Calculated properties

crystal  space group  case  measured  method  remark  result
tetragonal Ga5CoY  No. 123  +1.5% biaxial strain in the (001) plane  unstrained Ga5CoY (HoCoGa5 type, P4/mmm): a = 4.218, c = 6.805 Å  DFT (r2SCAN)  -  lattice constant a 4.246 Å; lattice constant c 6.700 Å; density 6.825 g/cm³; mean distance to the nearest neighbour 2.615 Å; shortest distance from Y to its first shell of neighbours 2.978 Å; longest distance from Y to its first shell of neighbours 3.003 Å
tetragonal La5As4Bi  No. 139  -1% uniaxial strain along [110]  -  DFT (r2SCAN)  -  lattice constant a 4.436 Å; lattice constant c 31.46 Å; density 6.456 g/cm³; mean distance to the nearest neighbour 3.079 Å; shortest distance from Bi to its first shell of neighbours 3.119 Å; longest distance from Bi to its first shell of neighbours 3.294 Å
tetragonal NiCo2Ir12  No. 87  -  -  DFT (PBEsol)  -  lattice constant a 5.965 Å; lattice constant c 11.31 Å; density 20.50 g/cm³; mean distance to the nearest neighbour 2.644 Å; shortest distance from Ir to its first shell of neighbours 2.638 Å; longest distance from Ir to its first shell of neighbours 2.711 Å
rhombohedral NaCl3  No. 166  +1% uniaxial strain along [1-100]  -  DFT (PBEsol)  doubtful  lattice constant a 4.392 Å; lattice constant c 21.19 Å
hexagonal Co3Rh  No. 187  +0.5% uniaxial strain along [0001]  -  DFT (PBEsol)  -  lattice constant a 2.550 Å; lattice constant c 8.112 Å; density 10.16 g/cm³; mean distance to the nearest neighbour 2.464 Å; shortest distance from Rh to its first shell of neighbours 2.550 Å; longest distance from Rh to its first shell of neighbours 2.578 Å
triclinic C14H16Cl2N2O6  No. 2  +1.2% biaxial strain in the (100) plane  C14H16Cl2N2O6 (P-1): a = 4.966, b = 7.477, c = 11.845 Å (single crystal, 180 K, single-crystal X-ray diffraction, on the paper's own axes)  r2SCAN+D3(BJ)  -  lattice constant a 4.891 Å; lattice constant b 7.259 Å; lattice constant c 11.93 Å; density 1.649 g/cm³; mean distance to the nearest neighbour 1.161 Å; shortest distance from C to its first shell of neighbours 1.086 Å
tetragonal ordered In0.5Al0.5Se  No. 122  -  -  hybrid DFT (HSE06)  -  lattice constant a 7.227 Å; lattice constant c 8.624 Å; density 4.420 g/cm³; mean distance to the nearest neighbour 2.607 Å; shortest distance from Al to its first shell of neighbours 2.395 Å; longest distance from Al to its first shell of neighbours 2.395 Å
Rh3ReAs4  Pm  -2% biaxial strain in the (001) plane  -  DFT (r2SCAN)  -  lattice constant a 5.571 Å; lattice constant b 3.457 Å; lattice constant c 6.394 Å; density 10.72 g/cm³; mean distance to the nearest neighbour 2.435 Å; shortest distance from Rh to its first shell of neighbours 2.439 Å
rhombohedral Cu3Co5  No. 166  +2.25% biaxial strain in the (0001) plane  -  DFT (PBEsol)  -  lattice constant a 5.055 Å; lattice constant c 12.02 Å; density 9.090 g/cm³; mean distance to the nearest neighbour 2.478 Å; shortest distance from Co to its first shell of neighbours 2.478 Å; longest distance from Co to its first shell of neighbours 2.528 Å
LaIrSbO6  P312  -3% biaxial strain in the (0001) plane  -  DFT (r2SCAN)  -  lattice constant a 5.145 Å; lattice constant c 5.366 Å; density 7.410 g/cm³; mean distance to the nearest neighbour 2.037 Å; shortest distance from Sb to its first shell of neighbours 1.987 Å; longest distance from Sb to its first shell of neighbours 1.987 Å
tetragonal Fe5USi3  No. 123  -  -  DFT (PBEsol)  doubtful  lattice constant a 3.869 Å; lattice constant c 7.465 Å; density 8.938 g/cm³; mean distance to the nearest neighbour 2.364 Å
trigonal Al2Cd2Se3Te2  No. 164  +3% biaxial strain in the (0001) plane  -  HSE06+D3  -  lattice constant a 4.235 Å; lattice constant c 16.50 Å; density 4.997 g/cm³; mean distance to the nearest neighbour 2.569 Å; shortest distance from Al to its first shell of neighbours 2.302 Å; longest distance from Al to its first shell of neighbours 2.302 Å
monoclinic NiCo3Ru2  No. 6  at 4.5 GPa  -  DFT (r2SCAN)  -  lattice constant a 6.022 Å; lattice constant b 2.582 Å; lattice constant c 9.259 Å; density 10.44 g/cm³; mean distance to the nearest neighbour 2.467 Å; shortest distance from Ni to its first shell of neighbours 2.446 Å
tetragonal NiY5Se4  No. 87  +2.4% biaxial strain in the (001) plane  -  DFT (r2SCAN)  -  lattice constant a 9.295 Å; lattice constant c 5.748 Å; density 5.478 g/cm³; mean distance to the nearest neighbour 2.783 Å; shortest distance from Y to its first shell of neighbours 2.679 Å; longest distance from Y to its first shell of neighbours 3.128 Å
Mo3Co2NiSi3  P3m1  +1% uniaxial strain along [1-100]  -  DFT (r2SCAN)  -  lattice constant a 3.818 Å; lattice constant c 10.17 Å; density 7.154 g/cm³; mean distance to the nearest neighbour 2.340 Å; shortest distance from Si to its first shell of neighbours 2.257 Å; longest distance from Si to its first shell of neighbours 2.839 Å
Zn5STe4  I-4  -  -  hybrid DFT (HSE06)  -  lattice constant a 9.486 Å; lattice constant c 5.993 Å; density 5.354 g/cm³; mean distance to the nearest neighbour 2.513 Å
monoclinic W5MoNb  No. 8  -3% biaxial strain in the (001) plane  -  DFT (r2SCAN)  -  lattice constant a 7.574 Å; lattice constant b 4.371 Å; lattice constant c 7.105 Å; density 16.74 g/cm³; mean distance to the nearest neighbour 2.690 Å; shortest distance from Nb to its first shell of neighbours 2.701 Å
UAuSb2  P4/nmm  +2% biaxial strain in the (001) plane  unstrained UAuSb2 (P4/nmm): a = 4.375, c = 9.831 Å  DFT (PBEsol)  -  lattice constant a 4.433 Å; lattice constant c 9.457 Å; density 12.12 g/cm³; mean distance to the nearest neighbour 3.026 Å; shortest distance from U to its first shell of neighbours 3.170 Å; longest distance from U to its first shell of neighbours 3.255 Å
hexagonal Ge2Sb2Te5  -  -  a = 4.22, c = 17.17 Å (HCP), density 6.35 g/cm³ (trigonal, single crystal, X-ray density)  r2SCAN+rVV10  -  lattice constant a 4.216 Å; lattice constant c 17.71 Å; density 6.252 g/cm³; mean distance to the nearest neighbour 2.932 Å; shortest distance from Sb to its first shell of neighbours 2.996 Å; longest distance from Sb to its first shell of neighbours 3.162 Å
trigonal ordered In0.125Ga0.875Se0.625S0.375  No. 156  at 1.5 GPa  -  HSE06+D3  -  lattice constant a 3.699 Å; lattice constant c 31.30 Å; density 4.897 g/cm³; mean distance to the nearest neighbour 2.421 Å; shortest distance from S to its first shell of neighbours 2.360 Å; longest distance from S to its first shell of neighbours 2.473 Å
tetragonal Cu2EuBaSe2F2  No. 99  -  -  DFT (PBEsol)  -  lattice constant a 4.064 Å; lattice constant c 8.837 Å; density 6.967 g/cm³; mean distance to the nearest neighbour 2.495 Å; shortest distance from F to its first shell of neighbours 2.468 Å; longest distance from F to its first shell of neighbours 2.874 Å
chalcopyrite AgInSe2  I-42d  +1.6% uniaxial strain along [001]  unstrained AgInSe2 (chalcopyrite, I-42d): a = 6.102, c = 11.69 Å (298 K), density 5.81 g/cm³ (X-ray)  hybrid DFT (HSE06)  -  lattice constant a 6.124 Å; lattice constant c 12.09 Å; density 5.578 g/cm³; mean distance to the nearest neighbour 2.624 Å; shortest distance from Se to its first shell of neighbours 2.607 Å; longest distance from Se to its first shell of neighbours 2.674 Å
monoclinic NbTe2  No. 12  -  a = 19.39, b = 3.64, c = 9.38 Å (powder, X-ray diffraction, on the paper's own axes), density 7.6 g/cm³  DFT (r2SCAN)  -  lattice constant a 15.06 Å; lattice constant b 3.694 Å; lattice constant c 9.605 Å; density 6.987 g/cm³; mean distance to the nearest neighbour 2.750 Å; β of the conventional cell 111.7 °
tetragonal Al4IrCeSi2  No. 123  -  a = 4.23, c = 8.01 Å (tetragonal KCu4S3 type, 30 K, neutron powder diffraction)  DFT (PBEsol)  -  lattice constant a 4.219 Å; lattice constant c 7.883 Å; density 5.875 g/cm³; mean distance to the nearest neighbour 2.524 Å